First-principles data

crystal	space group	system	functional	remark	highest zone-center phonon frequency [cm⁻¹]	observed
anti-NiAs-type niobium(III) nitride	-	-	GGA-PBEsol	without LO-TO splitting	567	-
InGaSb2	P3m1	-1% biaxial strain in the (0001) plane	PET-OMat-S+D3(BJ) (machine-learned potential)	without LO-TO splitting	208	-
CuNiCo2	Cm, #8	-	EAM (force field)	without LO-TO splitting	311	-
NiPdIr2Ge4	Pm, #6	-	PET-OMat-S (machine-learned potential)	without LO-TO splitting	260	-
Ti2SnHfO8	P2, #3	-	GGA-PBEsol	without LO-TO splitting	799	-
CoCu	Pm-3m	-	WC	without LO-TO splitting	285	-
WC-type molybdenum mononitride	-	-	PET-MAD-S 1.6 (machine-learned potential)	without LO-TO splitting	390	-
GaScN2	R-3m, #166	same cell size and shape as ScInN2	GGA-PBEsol	without LO-TO splitting	526	-
Mn2Co	Fmmm	-	GGA-PBEsol	without LO-TO splitting	276	-
Al2PSb	R3m	-1% biaxial strain in the (10-10) plane	GGA-PBEsol	without LO-TO splitting	423	-
VMn2BiO7	Cm, #8	-	MACE-MPA-0 (machine-learned potential)	without LO-TO splitting	750	-
monoclinic disilver carbonate	-	-	PET-OMAD-S+D3(BJ) (machine-learned potential)	without LO-TO splitting	1491	-
boron monophosphide	Fmm2, #42	-	DFT-LDA	without LO-TO splitting	983	BP (zinc blende, F-43m): highest zone-centre phonon = 794 cm⁻¹ (300 K, Raman scattering)
TiSiO4	P63mc	-	rigid-ion Morse (force field)	without LO-TO splitting	1058	-
B2 AgMg	-	-	PW91	without LO-TO splitting	281	-
HfPtS2Se2	Pm	-1% uniaxial strain along [010]	PBE+D3(BJ)	without LO-TO splitting	330	-
InAlTe2	R-3m	-	SevenNet-l3i5 (machine-learned potential)	without LO-TO splitting	215	-
HgCdSSe	R3m, #160	(0001) plane strained biaxially by -1%	PET-MAD-S 1.6 (machine-learned potential)	without LO-TO splitting	256	-
wurtzite copper monochloride	-	-	GGA-PBE	without LO-TO splitting	246	CuCl (F-43m): highest zone-centre phonon = 166 cm⁻¹ (4.2 K, inelastic neutron scattering)
WRbP2F	P4/mmm, #123	-	PET-MAD-S 1.6 (machine-learned potential)	without LO-TO splitting	383	-
PbAs2O6	P-31m, #162	same cell size and shape as HgAs2O6	PET-OMat-S (machine-learned potential)	without LO-TO splitting	750	-
luzonite AlGa3As4	P-43m	-	DFT-LDA	without LO-TO splitting	362	-
B2NP	R3m, #160	(11-20) plane strained biaxially by +1.6%	GFN1-xTB (tight binding)	without LO-TO splitting	917	-
AlInO3	R32, #155	uniaxial strain ε = +1.5% along [0001]	GGA-PBEsol	without LO-TO splitting	664	-
rhombohedral elemental bismuth	R-3m, #166	-	PET-OMAD-S (machine-learned potential)	without LO-TO splitting	91	highest zone-centre phonon = 98 cm⁻¹ (rhombohedral (A7), Raman)
α2-GaTi3	-	(0001) plane strained biaxially by -0.75%	GGA-PBEsol	without LO-TO splitting	298	-
AlGaNP	R3m, #160	-	r²SCAN	without LO-TO splitting	560	-
In4Se3S	Pm-3m, #221	-	GGA-PBEsol	without LO-TO splitting	155	-
rhombohedral lanthanum aluminium oxide	-	external pressure of 3 GPa	GGA-PBEsol	without LO-TO splitting	773	-
Pb2SSe	C2/m, #12	-	MACE-MPA-0 (machine-learned potential)	without LO-TO splitting	191	-
ZrHfN2	P4/mmm, #123	(001) plane strained biaxially by +1.6%	r²SCAN	without LO-TO splitting	530	-
CuTi	P4/nmm, #129	(001) plane strained biaxially by -3%	DFT-LDA	without LO-TO splitting	320	-